Simulation summary

| crystal | symmetry | case | theory | result | expt. |
|---|---|---|---|---|---|
| monoclinic BaCa₅Au₆ | P2/m | - | DFT-r2SCAN | shear modulus 19.1 GPa; Young's modulus 50.9 GPa; Poisson ratio 0.33; density 8.47 g/cm³; hydrostatic bulk modulus 50.2 GPa; universal anisotropy index 0.09 | - |
| Y2Mn2O7 | Fd-3m | - | r2SCAN+U | magnetic moment 0.55 μB per atom | saturation moment per atom 0.4818 μB (powder, 5 K, magnetization versus field) |
| CsFeCr2O8 | C2/m | - | r2SCAN+U | distance to the next valence band of its spin 0.09 eV | - |
| orthorhombic LaIrIn₃ | Pnma | Ir-193 Moessbauer spectrometry | DFT-r2SCAN | isomer shift against Ir metal (Ir) -0.29 mm/s | - |